Calculated properties

When orthorhombic Mg2Cd2SeTe3 in Amm2 is calculated with SOGGA, the onset of strong absorption (10 per μm) is 2.560 eV, the reflectance at 589 nm is 25.55 %, the refractive index at 589 nm is 3.032, the extinction coefficient at 589 nm is 0.185, the refractive index at 193 nm is 1.546 and the extinction coefficient at 193 nm is 2.360.
We ran HSE06 on InGaS3 in P61 (-3% uniaxial strain along [0001]) and found that its calculated smallest direct gap is 3.325 eV, its energy relative to the unstrained cell is 3.955 meV/atom and its uniaxial stress, positive in tension is -1.649 GPa. When unstrained InGaS3 (P61) is measured, the band gap is 2.73 eV (imaging spectroscopic ellipsometry).
We ran PBEsol on Pb2Ge2SSe3 in Cmmm and found that its volume is 24.6 Å³ per atom.
We ran r2SCAN on orthorhombic Nb5Sb in Cmmm (in the Nb5Bi lattice) and found that its density of states within about 0.2 eV of the Fermi level is 0.771 states/eV per atom.
We ran vdW-DF2 on Pd3Pb4 in R-3m (on the lattice of Pd3Sn4) and found that its density of states within about 0.2 eV of the Fermi level is 0.464 states/eV per atom.
We ran MACE-MPA-0 (machine-learned potential) on Sr4In2C in I41/amd and found that its volume is 31.8 Å³ per atom.
When hexagonal SrHOBr in P63mc is calculated with HSE06 (remark: doubtful: it includes the strain energy of another functional's geometry), the formation energy is -2.15 eV per atom.
We ran MACE-MPA-0 (machine-learned potential) on orthorhombic CoIn2 in Fddd (uniaxial [001] strain of +1.5%, laterally clamped) and found that its energy relative to the unstrained cell is 1.942 meV/atom and its uniaxial stress, positive in tension is 2.207 GPa.
When CoNi2Ga in P4/mmm is calculated with MACE-MPA-0 (machine-learned potential), the bulk modulus is 168 GPa.
When tetragonal Ag8Pb in I4/mmm is calculated with PBEsol, the volume is 17.7 Å³ per atom.
When tetragonal CuCd2InSe4 in I-42m is calculated with HSE12s, the calculated smallest direct gap is 1.214 eV. When CuCd2InSe4 (alloy, F-43m) is measured, the band gap is 1.05 eV.
We ran HSE06 on cubic TaNiCo4 in F-43m (remark: doubtful: the run may have ended in a false, metastable or unconverged electronic or spin state) and found that its volume is 12.3 Å³ per atom.
When tetragonal LuNiP2 in P4/nmm is calculated with HSE06, the density of states within about 0.2 eV of the Fermi level is 0.393 states/eV per atom.
We ran PBEsol on monoclinic Ag3HfF7 in Cm and found that its electron effective mass is 0.66 electron masses.
When monoclinic Mn6S4SeTe in Cm (uniaxial [001] strain of +1.5%, laterally clamped) is calculated with PBEsol (remark: not the ground state), the magnetic moment is 2.33 μB per atom.
We ran PBEsol on monoclinic Ag2HgSnSTe3 in Cm ((010) biaxial strain, ε_∥ = +1.6%, ε_⊥ = 0) and found that its energy relative to the unstrained cell is 4.612 meV/atom and its mean in-plane stress, positive in tension is 1.499 GPa.
We ran HSE06 on monoclinic LaRuPbSi in P21/m (-1% axial strain in the [010] direction) and found that its density of states within about 0.2 eV of the Fermi level is 0.302 states/eV per atom, its energy relative to the unstrained cell is 1.067 meV/atom and its uniaxial stress, positive in tension is -1.341 GPa.
We ran r²SCAN+rVV10 on triclinic C20H10N4S2 in P-1 (at a pressure of 2 GPa) and found that its volume is 9.9 Å³ per atom.
We ran HSE06 on SrTiV2O8 in P-3m1 (+3.6% biaxial strain in the (11-20) plane, other dimensions held) and found that its calculated smallest direct gap is 3.709 eV, its energy relative to the unstrained cell is 18.04 meV/atom and its mean in-plane stress, positive in tension is 5.365 GPa.
When monoclinic CaOF in C2/m (under biaxial strain of +3.6% in the (001) plane) is calculated with PBEsol, the electron effective mass is 1.24 electron masses.
We ran PBEsol on hexagonal Sc3P2Bi in P63/mmc (-1.5% axial strain in the [0001] direction) and found that its volume is 20.3 Å³ per atom.
When Sr3CaSe4 in Pm-3m (+2.25% shear strain between [110] and [001]) is calculated with PBEsol, the energy relative to the unstrained cell is 1.007 meV/atom and the shear stress is 0.502 GPa.
We ran r2SCAN on monoclinic Pb2Cu2Cr2TeS5 in Pm and found that its volume is 20.7 Å³ per atom.
We ran AM05 on hexagonal SrPdCu4 in P-6m2 (under biaxial strain of +0.75% in the (0001) plane) (remark: doubtful: the k-mesh, or the interpolation on it, may be too coarse) and found that its density of states within about 0.2 eV of the Fermi level is 0.303 states/eV per atom.
When orthorhombic MgMn2Hg2Te5 in Imm2 is calculated with PBEsol, the magnetic moment is 1.00 μB per atom.
When hexagonal Ga6IrTeSe in P-62c is calculated with PBEsol, the formation energy is -0.16 eV per atom.
We ran PBEsol on Be2SnPbPAs3 in P1 and found that its formation energy is -0.08 eV per atom.
We ran HSE06+D3(BJ) on rhombohedral HfSHCl in R3m and found that its formation energy is -1.55 eV per atom.
When orthorhombic Mg2NiO3 in Immm is calculated with PBEsol (remark: doubtful), the electron effective mass is 1.40 electron masses.
When rhombohedral CsRbBr2Cl4 in R-3m is calculated with r2SCAN, the volume is 32.2 Å³ per atom.
When monoclinic AgCu2Sn5 in Cm is calculated with PBEsol, the formation energy is 0.05 eV per atom.
When trigonal Co3Zn2Ge in P-3m1 is calculated with PBEsol, the formation energy is -0.18 eV per atom.